Computed values

Calculations on CrZn (P4/mmm) with DFT-PBE yield a cell volume per atom of 14.0 A^3/atom.

Experimentally, CsFeF3 (P63/mmc) has a volume of 16.31 Å³/atom (diffraction). With DFT-r2SCAN, we obtain for CsFeF3 (Cm) a cell volume per atom of 16.2 A^3/atom.

Calculations on BiXeF7 (P21/m) with DFT-r2SCAN yield a cell volume per atom of 21.4 A^3/atom.

With r2SCAN+U, we obtain for Li2NiTeO6 (Fdd2) a cell volume per atom of 10.3 A^3/atom.

In experiments on Cs2AgAuCl6 (Fm-3m), the volume is 28.53 Å³/atom (diffraction). Calculations on Cs2AgAuCl6 (P21) with r2SCAN+rVV10 yield a cell volume per atom of 30.2 A^3/atom.

Calculations on RbPt2Al2 (I4/mmm) with DFT-r2SCAN yield a cell volume per atom of 23.7 A^3/atom.

With r2SCAN+D4, we obtain for N2H2S3Cl4 (C2) a cell volume per atom of 22.2 A^3/atom.

With DFT-r2SCAN, we obtain for CuNbS2 (P-3m1) a cell volume per atom of 17.0 A^3/atom.

Calculations on Li2PbGeS4 (I-42m) with r2SCANh yield a cell volume per atom of 20.8 A^3/atom.

Calculations on TmMg3 (R-3m) with DFT-PBE yield a cell volume per atom of 24.7 A^3/atom.

With DFT-r2SCAN, we obtain for ScW2Re3B4 (Pmmm) a cell volume per atom of 11.4 A^3/atom.

In experiments on KZnP (P63/mmc), the volume is 24.48 Å³/atom (diffraction). Calculations on KZnP (P63/mmc) with DFT-r2SCAN yield a cell volume per atom of 24.1 A^3/atom.